DFT results

manganese gallium selenide (MnGa2Se4) (I-4) was studied in TPSS, where its volume equals 25 Å³/atom. In the lab, it shows a volume of 24.76 Å³/atom (diffraction).